{"formula": "perovskite SrFeO3", "observed": "saturation moment per atom 0.7 μB (in a saturating field, 4 K, pulsed-field magnetization along [111])", "xc": "vdW-DF-C09", "magnetic moment [μB/atom]": 0.69}